Task: estimate the r2SCAN result for perovskite GdScO3 (remark: without LO-TO splitting).
Answer: ω_max(Γ) 663 cm^-1
In the lab, it shows a highest zone-centre phonon of 669 cm⁻¹ (single crystal, polarized Raman scattering at room temperature).

Task: estimate the r2SCANh result for Au8Sc7TiS16 (space group R-3m, rhombohedral).
Answer: magnetization M 0.00 μB/atom

Task: estimate the r2SCAN result for the (001) surface of YSc2AsTe3 (space group P21/m) (remark: on (001), O next to Sc and Y, H to Te).
Answer: final-state energy for H2O dissociation onto adjacent sites (r2SCAN) -1.41 eV

Task: estimate the r2SCAN result for Ga2SiO4 (space group P63, hexagonal) (spin polarization neglected).
Answer: cell volume per atom 14.8 Å3/atom

Task: estimate the RPBE result for a (0 0 1)-oriented surface of Mn2Pd3 (space group I4/mmm, tetragonal) (remark: on (001), next to Pd).
Answer: DFT-RPBE O2 dissociation barrier starting from the gas-phase molecule 0.49 eV, DFT-RPBE O2 dissociation barrier relative to the adsorbed molecule 0.616 eV, DFT-RPBE transition state energy for dissociative chemisorption of O2 0.49 eV and E_ads(dissociated O2, adjacent fragments, RPBE) 0.15 eV

Task: estimate the r2SCAN result for AgPb16Zr12Ti3O48 (space group P1, triclinic).
Answer: D_calc 7.97 g/cm^3, energy relative to competing phases 64 meV/atom and cohesive energy (E_coh) 5.85 eV per atom

Q: What does r2SCAN+rVV10 give for a (2 0 -1)-oriented surface of BiIn7Se20 (space group Cm, monoclinic) (remark: perhaps lowered by a distortion)?
A: The surface formation energy is 0.18 J/m².

Task: estimate the the study of adsorption in HSE06 (starting from r2SCAN's structures) result for a (1 1 0)-oriented surface of Ti2Si2O7 (space group C2/m, monoclinic).
Answer: HSE06 adsorption energy of CO -0.54 eV

Q: What does r2SCAN give for a (0 1 0)-oriented surface of CrB-type SrSi (space group Cmcm, orthorhombic) (remark: on (010), next to Si and Sr)?
A: The energy barrier for H2 dissociation from the molecularly adsorbed state (r²SCAN) is 0.24 eV, the Ea(H2(g) dissociative adsorption, r2SCAN) is 0.17 eV, the final-state energy for H2 dissociation onto adjacent sites (r2SCAN) is -0.11 eV and the transition-state energy ETS for dissociative adsorption of H2 (r²SCAN) is 0.17 eV.

Task: estimate the the study of doping limits (r2SCAN, against HSE06's band edges) result for Mg2Ti3O8 (space group P63mc, hexagonal).
Answer: CBM energy minus n-type Fermi-level pinning energy 0.17 eV and p-type doping limit above the VBM 2.55 eV

Q: What does r2SCAN+U+rVV10 give for the (010) surface of Sr2CuF6 (space group Cmce)?
A: The surface formation energy is 0.74 J/m².

Task: estimate the HSE06 result for Li2Ca3Zn2P4 (space group P-3m1, trigonal).
Answer: calculated Eg (direct) 1.56 eV

Task: estimate the RPBE result for a (1 0 2)-oriented surface of famatinite-type Cu3AsSe4.
Answer: ΔE_H (RPBE) -0.17 eV, RPBE-calculated adsorption energy E_ads for CH3 0.53 eV and H adsorption energy minus CH3 adsorption energy (RPBE) -0.70 eV

Q: What does r2SCAN give for the (011) surface of Mo2NiP (space group P21/m) (no spin)?
A: The workfunction is 4.75 eV.

Task: estimate the r2SCAN result for Ca2Au5Zn5 (space group Pmmm).
Answer: cell volume per atom 18.7 Å3/atom

Q: What does r2SCAN+rVV10 give for ullmannite-type PdSbS (space group P213, cubic)?
A: The cell volume per atom is 20.0 Å3/atom.